First-principles data

Within PET-OMat-S (machine-learned potential), CaMg2Sb2 (P-3m1) (+1% uniaxial strain along [11-20]) is found to have a volume per atom of 29.0 Å³ per atom. In experiments on unstrained CaMg2Sb2 (P-3m1), the volume is 28.51 Å³/atom (diffraction).